Simulation summary

rhombohedral TiSn2GeO6 (R3m) by r2SCAN meta-GGA => cell volume per atom 12.0 Å^3/atom
rhombohedral Ba2PbTaO6 (R-3) by DFT-LDA => cell volume per atom 14.9 Å^3/atom
rutile GeO2 by HSE06 hybrid DFT => cell volume per atom 9.3 Å^3/atom [observed: volume 9.26 Å³/atom (diffraction)]
orthorhombic CsAsO3 (Cmce) by r2SCAN meta-GGA => cell volume per atom 22.7 Å^3/atom
ScPdHg2 (Fm-3m) by r2SCAN meta-GGA => cell volume per atom 18.9 Å^3/atom
Sc4Se3S2 (R-3m) by r2SCAN+rVV10 => cell volume per atom 21.2 Å^3/atom
rhombohedral Mg2FeSbO6 (R3) by r2SCAN+U => cell volume per atom 10.6 Å^3/atom
orthorhombic TiMo3N4 (Amm2) by r2SCAN meta-GGA => cell volume per atom 9.9 Å^3/atom
GaGeNbO6 (P42nm) by HSE06 hybrid DFT => cell volume per atom 10.3 Å^3/atom
orthorhombic Cu2MgTe2 (Fdd2) by r2SCAN meta-GGA => cell volume per atom 23.2 Å^3/atom
tetragonal LiGaSiSe4 (I-4) by r2SCAN+rVV10 => cell volume per atom 23.7 Å^3/atom
orthorhombic CdInPS (Pmm2) by r2SCAN meta-GGA => cell volume per atom 25.7 Å^3/atom